Q: What does r2SCAN+rVV10 give for VCu3P2 (space group R-3m)?
A: The net magnetization is 0.00 Bohr magnetons per atom.

Task: estimate the r²SCAN result for Ga2HfTaN5 (space group Pca21).
Answer: theoretical density 8.69 g cm⁻³, formation energy with respect to competing phases 103 meV atom⁻¹ and energy of cohesion 5.93 eV atom⁻¹

Task: estimate the r²SCAN result for Tl5Si2 (space group P21/c).
Answer: net magnetization 0.00 Bohr magnetons per atom

Task: estimate the r²SCAN result for ZrBe12 (space group I4/mmm).
Answer: volume per atom 9.1 Å3/atom

Task: estimate the r2SCAN+U result for MnInF5 (space group Pbam).
Answer: shear elastic modulus 25 GPa and Young's modulus of elasticity 68 GPa

Q: What does r²SCAN give for In2GeSe2 (space group R3m)?
A: The volume per atom is 29.2 Å3/atom.

Task: estimate the r²SCAN result for PdSnGe (space group P3m1).
Answer: theoretical density 7.60 g cm⁻³, formation energy with respect to competing phases 96 meV atom⁻¹, energy of cohesion 3.99 eV atom⁻¹ and DOS at EF 0.26 per eV per atom

Q: What does r2SCAN+rVV10 give for MoSe3 (molybdenum triselenide) (space group P2)?
A: The volume per atom is 26.3 Å3/atom.

Task: estimate the r²SCAN result for Ca2InGaON2 (space group Pnma).
Answer: formation energy per atom -1.26 eV atom⁻¹

Q: What does r²SCAN give for a (123)-oriented surface of Li4SbN3 (space group Ibca)?
A: The surface formation energy is 1.22 J/m^2.

Task: estimate the r2SCAN0 result for ice VIII (water) (space group I41/amd).
Answer: volume per atom 6.3 Å3/atom
When it is measured, the volume is 6.20 Å³/atom (diffraction).

Q: What does r2SCAN+DMFT at 660 K with U = 6.5 eV, J = 0.84 eV and a fixed double counting, paramagnetic give for Nb6Mn6BeSi5 (space group P-62m) (u: 6.5, j: 0.84, double counting: fixed, bands: r2scan, kelvin: 660)?
A: The calculated paramagnetic-phase band gap from dynamical mean-field theory is 0.0 eV, the largest long-lived local moment along one axis in paramagnetic DMFT is 1.25 μB and the maximum instantaneous local moment along a single axis (DMFT) is 2.38 μB.

Task: estimate the r2SCAN+U result for FeF3 (iron(III) fluoride) (space group I41/amd).
Answer: theoretical density 3.39 g cm⁻³ and formation energy with respect to competing phases 156 meV atom⁻¹
As measured, FeF3 (hexagonal) has a density of 3.52 g/cm³.

Task: estimate the r²SCAN result for Tl3Cu8Co2S8 (space group I4/mmm).
Answer: formation energy per atom -0.32 eV atom⁻¹

Task: estimate the r²SCAN result for CoPtIn (space group Cmcm).
Answer: highest magnetic moment on any atom 2.09 μB, saturation magnetic polarisation Js 0.51 T, absolute spin polarisation at the Fermi level 27 % and energy by which FM order is favored over the best competing order 6 meV per magnetic atom

Task: estimate the r²SCAN result for the (001) surface of Rh2NbAl (space group P4/mmm).
Answer: workfunction 4.30 eV

Q: What does r²SCAN give for Mo5Si2 (space group P-1)?
A: The formation energy per atom is -0.28 eV atom⁻¹.

Task: estimate the r²SCAN result for Tl2Ba2GeSe5 (space group P21).
Answer: formation energy per atom -1.19 eV atom⁻¹

Task: estimate the r²SCAN result for Rb3Li2I5 (space group Pnma).
Answer: formation energy per atom -1.55 eV atom⁻¹

Q: What does r²SCAN give for V(AsO3)(O2) (space group Cc)?
A: The volume per atom is 15.8 Å3/atom.
In the lab, V(AsO3)(O2) (P21/c) shows a volume of 11.92 Å³/atom (298 K, diffraction).

Q: What does r2SCAN+rVV10 give for VSb2Se7 (space group P-1)?
A: The theoretical density is 5.40 g cm⁻³, the formation energy with respect to competing phases is 15 meV atom⁻¹, the energy of cohesion is 3.33 eV atom⁻¹ and the DOS at EF is 0.14 per eV per atom.

Q: What does r²SCAN give for CaCoC (space group P42/mmc) (remark: the magnetic order is undecided)?
A: The highest magnetic moment on any atom is 1.42 μB, the saturation magnetic polarisation Js is 0.25 T and the absolute spin polarisation at the Fermi level is 52 %.

Task: estimate the r²SCAN result for CuMg2InTe4 (space group I-42m).
Answer: net magnetization 0.00 Bohr magnetons per atom

Task: estimate the r²SCAN result for NH4CuF3 (ammonium copper trifluoride) (space group Pna21).
Answer: maximum altermagnetic spin splitting 0.02 eV, average AM spin splitting 0.002 eV and energy of the lowest non-altermagnetic order relative to the lowest altermagnetic order 8.6 meV per magnetic atom

Task: estimate the r²SCAN result for Bi2Fe2O7 (space group Ima2).
Answer: shear elastic modulus 60 GPa and Young's modulus of elasticity 153 GPa

Task: estimate the r2SCAN+rVV10 result for TaCo3CuAs4 (space group R3m).
Answer: theoretical density 9.09 g cm⁻³, formation energy with respect to competing phases 172 meV atom⁻¹, energy of cohesion 4.55 eV atom⁻¹ and DOS at EF 0.17 per eV per atom

Task: estimate the r2SCAN+rVV10 result for AlNbMoO7 (space group P21/m).
Answer: volume per atom 11.8 Å3/atom

Q: What does r2SCAN+rVV10 give for Ag2ScSbO5 (space group Imm2)?
A: The formation energy per atom is -1.71 eV atom⁻¹.

Q: What does DD-RSH-CAM with spin-orbit coupling give for ZrSnS3 (space group Pnma)?
A: The calculated DD-RSH-CAM minimum direct gap minus fundamental gap is 0.00 eV.

Q: What does r²SCAN give for a (10-11)-oriented surface of Bi3Th4PaO15 (space group R3m)?
A: The surface formation energy is 0.72 J/m^2.

Task: estimate the r²SCAN result for Sc2W (space group Fd-3m).
Answer: formation energy per atom 0.40 eV atom⁻¹

Q: What does r²SCAN give for AgF3 (space group P6122)?
A: The calculated energy band gap is 0.67 eV.